DFT results

## BSi2P in No. 122
DFT-PBEsol results
E_form: -0.18 eV per atom

## Y2Sc2CdIn11 in Cm, far pair
mBEEF results
near-Fermi-level density of states (DOS, window half-width ≈ 0.4 eV): 0.409 states/eV per atom

## In4PAs2Sb in No. 1
hybrid DFT (HSE06) results
calculated electronic gap between occupied and empty levels: 0.137 eV

## CuCl4 in No. 12
vdW-DF-cx results
remark: doubtful
volume: 23.2 Å3/atom

## Ruddlesden-Popper Sr2TiO4 in I4/mmm, (100) surface, 5.8 Å film
hybrid DFT (HSE06) results
calculated bandgap: 3.28 eV
expt.: bulk Sr2TiO4 (I4/mmm): band gap = 3.52 eV (powder, 295 K, diffuse reflectance)

## AlCr (110) surface in No. 74, slab thickness = 3.7 Å
DFT-PBEsol results
E_surf: 2.55 J/m^2

## Al3Ga5As7Sb in No. 6, tin dopant on an aluminum site (site 1 of 3), 1/6 substitution
PBEsol+D3(BJ) results
calculated electronic gap between occupied and empty levels: 0.000 eV

## Na2HOBr (010) surface in No. 11, slab thickness = 5.6 Å
hybrid DFT (HSE06) results
calculated bandgap: 4.36 eV

## Au2Nb3 in No. 139, chromium dopant on a niobium site (next to 5 Au and 9 Nb), 1/15 substitution
hybrid DFT (HSE06) results
near-Fermi-level density of states (DOS, window half-width ≈ 0.4 eV): 0.480 states/eV per atom
spin polarization ratio near the Fermi energy: -7.65 %
total spin magnetic moment of the cell: 3.152 μB
largest local magnetic moment (spin contribution): 3.747 μB

## HgMgS2 in No. 166
DFT-PBEsol results
frequency of the lowest Γ-point optical mode (negative values denote imaginary frequencies): 81.24 cm-1

## Cu5Co2 in No. 166
DFT-PBEsol results
volume: 11.0 Å3/atom

## Cu4Ni4Pd (100) surface in No. 139, slab thickness = 7.6 Å
DFT (r2SCAN) results
E_surf: 1.93 J/m^2

## SnAu4PdAs2 in No. 71
hybrid DFT (HSE06) results
remark: doubtful: the cell and its end members may not have kept one structure
ΔE_mix vs. Immm Au5SnAs2 and Immm Pd5SnAs2: -5.273 meV atom⁻¹

## AlIn5P4Sb2 in No. 1, germanium dopant on an indium site (site 1 of 5), 1/20 substitution
hybrid DFT (HSE06) results
calculated maximum gap around the Fermi energy: 0.639 eV
calculated electronic gap between occupied and empty levels: 0.000 eV

## In2GaP2As in Cm, (010) surface, 8.2 Å film
DFT (LDA) results
remark: doubtful: it includes the strain energy of another functional's geometry
E_surf: 0.77 J/m^2

## lead(II) oxide (PbO) in No. 19, (100) surface plane, slab thickness = 7.9 Å
HISS results
calculated bandgap: 2.95 eV
expt.: bulk PbO (α-PbO litharge, tetragonal, P4/nmm): band gap = 1.92 eV